First-principles data

crystal & space group & system & method & remark & net magnetic moment μ [μ_B/atom] & experiment \\
\hline
Cr3S4-type tricobalt tetraselenide & - & (001) slab, 10.6 Å film & rSCAN & - & 0.41 & - \\
NiPt & R-3m, No. 166 & (11-20) slab, 6.7 Å film & DFT (LDA) & - & 0.50 & - \\
CoFeNi & I4mm, No. 107 & (100) slab, 6.1 Å film & BLYP & - & 1.70 & - \\
FeCl2 & P42/mnm & (100) surface, 5.9 Å film & DFT-PBE & not the ground state & 1.33 & - \\
NaFeO2 & R-3m & (11-20) surface, 4.3 Å film & DFT (LDA) & - & 0.70 & - \\
cobalt (Co) & - & (110) surface slab, about 8 Å thick, with Ir for the outermost Co & DFT-PBE & - & 1.27 & - \\
HfCoSi & F-43m & - & DFT-PBE & - & 0.28 & - \\
Heusler FeCo2Ge & Fm-3m & (110) surface, 8.1 Å film & DFT-PBEsol & - & 1.30 & - \\
manganese antimonide (MnSb) & P6_3/mmc, No. 194 & (11-20) slab, 4.0 Å film & DFT-PBE & - & 1.54 & - \\
KCrAs2S7 & C2 & - & DFT-PBE & - & 0.27 & - \\
chromium(III) fluoride (CrF3) & R-3c, No. 167 & (10-10) slab, 7.1 Å film & AM05 & - & 0.75 & - \\
Co2FePd2 & C2/m, No. 12 & (001) slab, 10.4 Å film & DFT-PBEsol & - & 1.43 & - \\
Co5Ni & P2/m & (001) surface, 18.0 Å film & DFT-PBEsol & - & 1.47 & - \\
CoPd & Pmmm & (110) surface, 6.4 Å film & DFT-r2SCAN & - & 1.18 & - \\
CrFe2 & P-3m1, No. 164 & (10-10) slab, 13.7 Å film & RPBE & doubtful & 1.28 & - \\
Fe2Ni3 & - & (100) surface slab, about 7 Å thick ({211} on the underlying cubic axes) & PW91 & - & 1.51 & - \\
B2CoFe & Amm2, No. 38 & - & vdW-DF-cx & - & 0.21 & - \\
hcp nickel & - & (0001) slab, 8.0 Å film & DFT (LDA) & - & 0.62 & - \\
HfNi4As2 & - & (001) film, about 8 Å thick (on the ordered crystal's own axes), with Co for the outermost Ni & revPBE & - & 0.42 & - \\
HfO8TiVZr & Pm, No. 6 & - & DFT-PBEsol & - & 0.08 & - \\
chromium(II) iodide (CrI2) & Cmc2_1, No. 36 & 2D sheet, 4 layers & DFT-HSE06 & - & 1.33 & - \\
Co2Rh & Immm, No. 71 & - & DFT (LDA) & - & 1.40 & - \\
L12 AlFe3 & - & (111) slab, 10.4 Å film & DFT-PBE & - & 1.65 & - \\
AlF14GaNa4Ni2 & C2/m, No. 12 & - & optB88-vdW & not the ground state & 0.18 & - \\
CdCl2-type nickel chloride & - & 2D sheet, 1 layer & DFT (LDA) & - & 0.67 & - \\
CoFe2 & Cmmm, No. 65 & (010) slab, 11.8 Å film & DFT (LDA) & - & 2.26 & - \\
C38-type manganese aluminum germanide & - & - & DFT-PBE & - & 0.60 & saturation moment per atom = 0.567 μB (Cu2Sb type, spontaneous moment) \\
Co3GeNiSi & Pm, No. 6 & - & SCAN & - & 0.39 & - \\
Co2CuTa & P3m1, No. 156 & (11-20) slab, 5.3 Å film & DFT-r2SCAN & - & 0.76 & - \\
L10 CoPt & - & - & DFT-r2SCAN & - & 1.22 & net moment = 1.2 μB/atom \\
ZrVS4 & P2/m & - & PBE+D3(BJ) & - & 0.16 & - \\
Fe2SeTe & Pmmn & - & DFT-PBE & - & 0.81 & - \\